DFT results

1. F11 Fe1 Na1 Zr2 in No. 12: DFT-PBE volume per atom 14.9 Å^3/atom [measured: volume 14.17 Å³/atom (293 K, diffraction)]
2. CsRbTeF6 in P3: r2SCAN0 volume per atom 18.6 Å^3/atom
3. Be3 O4 Sr1 in No. 190: hybrid DFT (HSE06) magnetic moment per atom 0.00 μB/atom
4. H2 Mn1 O4 Sn1 in No. 7: r2SCAN+rVV10 largest atomic magnetic moment 4.12 μB, magnetisation μ$_{0M}$ 0.00 T, energetic preference for ferromagnetism over the lowest-lying alternative ordering -23 meV per magnetic atom
5. Mn2Cr4Se7S in R3m: DFT (r2SCAN) volume per atom 21.2 Å^3/atom
6. Hf1 P2 Zn1 in No. 156: hybrid DFT (HSE06) calculated energy band gap 0.00 eV
7. Lu2Bi2Hf3S12 in C2/m: r2SCAN+rVV10 theoretical density 6.04 g/cm^3, formation energy ΔE$_{cp}$ relative to the most competing phases 56 meV/atom, cohesive energy 5.28 eV per atom
8. CsCl-type TiFe: DFT (r2SCAN) formation enthalpy -0.23 eV per atom [measured: formation enthalpy -45 kJ/mol, or -0.233 eV per atom (at 298 K, by solution calorimetry)]
9. Cd1 Ge1 N2 in No. 122: DFT (r2SCAN) formation enthalpy -0.10 eV per atom
10. B1 O3 Sb1 in No. 161: hybrid DFT (HSE06) calculated minimum direct band gap 4.66 eV
11. Cl6 Li1 V2 in No. 163: DFT (r2SCAN) volume per atom 19.9 Å^3/atom
12. Fe1 La1 O8 Sr5 in No. 107: r2SCAN+U volume per atom 15.8 Å^3/atom
13. N2 O4 in No. 14: r2SCAN+rVV10 volume per atom 12.2 Å^3/atom [measured: volume 13.54 Å³/atom (228 K, diffraction)]
14. Po3 Sb2 in No. 166: r2SCAN+D4 formation enthalpy -0.04 eV per atom
15. Be1 Mg1 O8 S2 in No. 5: G₀W₀@r2SCAN smallest vertical quasi-particle gap at the G₀W₀ level with an r²SCAN reference 10.16 eV, lowest direct bandgap relative to the fundamental bandgap (one-shot GW from r2SCAN) 0.05 eV
16. Li1 Ni1 Sc2 Si2 in No. 189: DFT (r2SCAN) calculated energy band gap 0.00 eV